First-principles data

crystal & space group & system & functional & remark & result & observed \\
\hline
Au$_{2}$Al$_{2}$S$_{2}$TeSe & P1 & - & vdW-DF-cx & - & calculated min. direct gap 1.871 eV & - \\
InMoO4F & C2/m & -3% uniaxial strain along [001] & r²SCAN+rVV10 & doubtful: it relaxed to a cell whose proportions differ from the given one's by over 8% & calculated min. direct gap 4.410 eV & - \\
ordered Ba$_{0.75}$Ca$_{0.25}$Te & P4/mmm & - & DD-RSH-CAM & - & calculated min. direct gap 2.665 eV & - \\
ordered Mg$_{0.75}$Zn$_{0.25}$O & R-3m & uniaxial strain ∥ [0001]: -1.5%, transverse dimensions constant & DFT-HSE06 & - & calculated min. direct gap 5.387 eV & - \\
SrSn$_{4}$Se$_{5}$ & Immm & [010] axis strained uniaxially by -3% & DFT-PBEsol & doubtful: the gap is so narrow that the bands may be crossed or inverted & calculated min. direct gap 0.085 eV & - \\
AgCuGa2O4 & P-6m2 & -3.6% biaxial strain in the (0001) plane, other dimensions held & GLLB-SC & - & calculated min. direct gap 2.523 eV & - \\
ilmenite-type ZnGeO$_{3}$ & - & (0001) biaxial strain, ε$_{∥}$ = +2.4%, ε$_{⊥}$ = 0 & DFT-r2SCAN & - & calculated min. direct gap 2.911 eV & - \\
diamond (C) & - & [110] axis strained uniaxially by -1.5% & PBEsol+D3 & - & calculated min. direct gap 5.350 eV & unstrained C (diamond, Fd-3m): smallest direct gap = 7.3 eV (298 K) \\
SrLu$_{2}$S$_{2}$H$_{4}$ & I4/mmm & [100] axis strained uniaxially by +0.5% & r²SCAN+D3(BJ) & - & calculated min. direct gap 2.097 eV & - \\
TiSiC$_{2}$ & Cm & - & DFT-PBEsol & - & calculated min. direct gap 1.126 eV & - \\
ordered Mg$_{0.75}$Cd$_{0.25}$Se & R-3m & lattice parameters set to Mg$_{3}$ZnSe$_{4}$ values & HSEsol & - & calculated min. direct gap 2.376 eV & - \\
Li$_{2}$CdSiSe$_{2}$STe & Cm & (001) biaxial strain, ε$_{∥}$ = +2.4%, ε$_{⊥}$ = 0 & DFT-HSE06 & - & calculated min. direct gap 2.540 eV & - \\
1T-HfSe$_{2}$ & - & [1-100]–[0001] shear strain: +1.5% & HSE06+D3 & - & calculated min. direct gap 2.224 eV; strain energy per atom 0.112 meV/atom; stress in shear 0.090 GPa & unstrained HfSe2 (1T, P-3m1): smallest direct gap = 2.02 eV (reflectivity) \\
BiSbAlS4Br & Cm & - & HSE06+D3(BJ) & - & calculated min. direct gap 2.197 eV & - \\
Sr5SSe4 & I4/mmm & at 1 GPa & AM05 & - & calculated min. direct gap 2.212 eV & - \\
Cs2LiAlF6 & P-3m1 & - & DFT-HSE06 & - & calculated min. direct gap 9.395 eV & - \\
CaAg$_{2}$Se$_{2}$ & P-3m1 & lattice parameters set to SrAg$_{2}$Se$_{2}$ values & N12-SX & - & calculated min. direct gap 1.386 eV & - \\
KN$_{3}$ & R-3m & - & DD-PBE0 & - & calculated min. direct gap 8.054 eV & - \\
Ga$_{4}$AlAs$_{3}$Sb$_{2}$ & R3m & (10-10) biaxial strain, ε = +1.2% & DFT-HSE06 & - & calculated min. direct gap 0.224 eV; strain energy per atom 3.359 meV/atom; average in-plane normal stress (+ tensile, − compressive) 1.698 GPa & - \\
GaAl$_{2}$Sb$_{3}$ & Imm2 & - & M11 & - & calculated min. direct gap 5.245 eV & - \\
K$_{2}$Li$_{2}$TiTe$_{4}$ & C222 & - & DFT (LDA) & - & calculated min. direct gap 0.763 eV & - \\
LaYV2O8 & I-4m2 & at 12 GPa & WC & - & calculated min. direct gap 3.045 eV & - \\
Ag$_{6}$P$_{2}$O$_{6}$SeS & R3 & - & DFT-PBEsol & - & calculated min. direct gap 1.068 eV & - \\
half-Heusler YPdSb & F-43m & - & DFT-HSE06 & - & calculated min. direct gap 1.389 eV & - \\